{"formula": "zinc-blende aluminium phosphide", "xc": "HSE06 hybrid DFT", "volume per atom [Å^3/atom]": 21}
{"formula": "SrIrBe", "sg": "P4/nmm", "xc": "r2SCAN+rVV10", "volume per atom [Å^3/atom]": 19}
{"formula": "CaZn7Ta8O28", "sg": "C2", "xc": "r2SCANh", "volume per atom [Å^3/atom]": 13}
{"formula": "CuSe2", "sg": "Pa-3", "xc": "r2SCAN meta-GGA", "volume per atom [Å^3/atom]": 19, "experimental value": "CuSe2 (Pnnm): volume = 19.43 Å³/atom (diffraction)"}
{"formula": "SrLa3Ru", "sg": "Pm-3m", "xc": "r2SCAN meta-GGA", "volume per atom [Å^3/atom]": 37}
{"formula": "Ru36C", "sg": "P-3m1", "case": "no spin", "xc": "r2SCAN meta-GGA", "volume per atom [Å^3/atom]": 13}
{"formula": "Y4BiTe3", "sg": "I4/mmm", "xc": "r2SCAN+rVV10", "volume per atom [Å^3/atom]": 29}
{"formula": "HgPb4", "sg": "R-3m", "xc": "r2SCAN meta-GGA", "volume per atom [Å^3/atom]": 30}